Calculated properties

formula & symmetry & functional & V/N [A^3/atom] & measured \\
\hline
InSb2Se3 & P-3m1 & r2SCAN+rVV10 & 27.6 & - \\
V$_2$Cr$_2$GaAl & P3m1 & r2SCAN & 14.2 & - \\
Mg$_4$Ni$_2$RuO$_8$ & Pmmn & r2SCAN+U & 10.0 & - \\
TiSbTe4 & P1 & r2SCAN+rVV10 & 31.2 & - \\
CaAg$_2$WS$_4$ & P-1 & r2SCAN & 20.9 & - \\
Ru$_3$P$_4$ & C2/m & r2SCAN+rVV10 & 13.9 & - \\
BeSiN$_2$ & Pmc2$_1$ & r2SCAN & 8.3 & BeSiN2 (Pna21): volume = 8.36 Å³/atom (diffraction) \\
LuCoC & P2$_1$/c & r2SCAN & 13.1 & - \\
MgSO$_3$·5H$_2$O & P1 & r2SCAN+rVV10 & 8.6 & - \\
La$_2$Ge & I4/mmm & r2SCAN & 30.5 & - \\
Ni2TeS2 & P-3 & r2SCAN+rVV10 & 18.1 & - \\
NaScGeS$_4$ & Pnma & r2SCAN+rVV10 & 21.9 & - \\